DFT results

| Formula | Symmetry | observed | Method | Remark | Calculated band gap [eV] |
|---|---|---|---|---|---|
| NdLuF6 | P321 | - | HSE06 | 4f levels left out | 9.98 |
| RbBiF4 | Ama2 | - | DD-r2SCANH with spin-orbit coupling | - | 8.33 |
| Ba2GaTaO6 | Fm-3m | - | HSE06 | - | 5.58 |
| ThZr2GeO8 | C2 | - | r2SCAN | - | 4.68 |
| CsHo2Te3 | R3m | - | PBEsol | 4f levels left out | 0.00 |
| BaZnOS | P6_3mc | BaZnOS (orthorhombic): band gap 3.9 eV | r2SCAN | - | 2.88 |
| alpha-NaVO3 | - | band gap 3.1 eV (powder, 295 K, diffuse reflectance) | HSE06 | - | 4.84 |
| ZnMnS2 | P-4m2 | - | r2SCAN | - | 2.61 |
| chalcopyrite Ga0.5Al0.5As | I-42d | - | r2SCAN+rVV10 | - | 1.73 |
| LiMgAuAl2O5 | P2_1/m | - | HSE06 | - | 2.52 |
| NaBiFeTaO6 | R3 | - | r2SCAN+U | - | 2.44 |
| Cs6K4Pd3Pt2C10 | Cm | - | HSE06 | - | 2.20 |
| ZnGaSnAs3 | C222_1 | - | HSE06 | - | 0.78 |
| Ga8Sn3Te17 | Pm | - | HSE06 | - | 0.64 |
| K2Ag3S2I | R-3m | - | r2SCAN | - | 2.40 |
| MoB2S4 | P-6m2 | - | HSE06 | - | 2.05 |
| Cd4SeS3 | Pmn21 | - | HSE06 | - | 2.04 |
| Ca3AsSe | P3m1 | - | r2SCAN | - | 0.00 |
| ScTaO4 | I-4m2 | - | HSE06 | - | 4.26 |
| MgGaON | Pca2_1 | - | HSE06 | - | 3.43 |
| FeGa2Al | P-42_1m | - | DD-r2SCANH with spin-orbit coupling | - | 0.76 |
| Te3Se3 | R3 | Se0.5Te0.5 (alloy, P3121): optical gap 0.75 eV (approximate, nominal composition, optical absorption) | DD-r2SCANH with spin-orbit coupling | - | 1.02 |
| PbBrCl | Pnma | - | r2SCAN | - | 3.91 |
| Mg3Ta3Pd4 | P4/mmm | - | PBEsol | - | 0.00 |